| compound | symmetry | case | functional | remark | highest Γ-point phonon frequency [cm⁻¹] | experiment |
|---|---|---|---|---|---|---|
| trigonal LiInP | P-3m1 | - | PBEsol | without LO-TO splitting | 368 | - |
| orthorhombic MoNi5 | Cmmm | at 4 GPa | HSE06 | without LO-TO splitting | 284 | - |
| trigonal Ti2SnO6 | P-31m | - | MACE-MPA-0 (machine-learned potential) | without LO-TO splitting | 712 | - |
| rhombohedral CaZrN2 | R-3m | - | PBEsol | without LO-TO splitting | 603 | - |
| hexagonal Au3Ag2In | P-6m2 | - | HSE06 | without LO-TO splitting | 156 | - |
| rhombohedral YLiAu4 | R3m | - | PET-MAD-S 1.6 (machine-learned potential) | without LO-TO splitting | 448 | - |
| Ta2Ni | I4/mmm | - | HSE06 | without LO-TO splitting | 201 | - |
| monoclinic Na2HgSiS2Se2 | C2 | - | r2SCAN | without LO-TO splitting | 545 | - |
| monoclinic Hg3As2I2 | C2/m | at 2 GPa | vdW-DF2 | without LO-TO splitting | 214 | - |
| Ba4GeP | P4/mmm | - | r2SCAN | without LO-TO splitting | 187 | - |
| tetragonal NaCoO2 | P4/nmm | - | HISS | not the ground state; without LO-TO splitting | 871 | NaCoO2 (R-3m): highest zone-centre phonon = 586 cm⁻¹ (powder, Raman scattering) |
| tetragonal CdGa2S4 | P-42m | - | PET-OMat-S (machine-learned potential) | without LO-TO splitting | 333 | CdGa2S4 (I-4): highest zone-centre phonon = 367 cm⁻¹ (infrared reflectivity) |
| cubic Pd2NiSn | Fm-3m | - | PBEsol | without LO-TO splitting | 194 | - |
| monoclinic Sc5Nb2O12 | C2/m | on the lattice of La5Nb2O12 | r2SCAN | without LO-TO splitting | 701 | - |
| rhombohedral Al4As3Sb | R3m | - | GFN1-xTB (tight binding) | without LO-TO splitting | 404 | - |
| LaTaO4 | I41/a | +3.6% biaxial strain in the (001) plane | r2SCAN | without LO-TO splitting | 810 | unstrained LaTaO4 (P21/c): highest zone-centre phonon = 832 cm⁻¹ (polycrystal, 97.5% dense, infrared reflectivity fit) |
| ScAgTe2 | P-421m | - | PBEsol | without LO-TO splitting | 201 | - |
| orthorhombic BiSe2 | Ibam | - | PET-OMat-S (machine-learned potential) | doubtful; without LO-TO splitting | 140 | - |
| ZrGe2S2Se4 | C2 | - | r2SCAN+rVV10 | doubtful: it relaxed to a cell whose proportions differ from the given one's by over 8%; without LO-TO splitting | 342 | - |
| Ta3W2Co | P4/mmm | - | HSE06 | without LO-TO splitting | 235 | - |
| NbMo2Se2Te4 | P3m1 | at 3 GPa | r2SCAN+rVV10 | without LO-TO splitting | 301 | - |
| 4H(a)-TaSe2 | - | -3% biaxial strain in the (0001) plane, other dimensions held | r2SCAN+D3(BJ) | without LO-TO splitting | 287 | - |
| orthorhombic Ba2Cl5 | Ibam | - | PBEsol | without LO-TO splitting | 221 | - |
| orthorhombic BaCaHgSb2 | Cmc21 | - | PBEsol | without LO-TO splitting | 214 | - |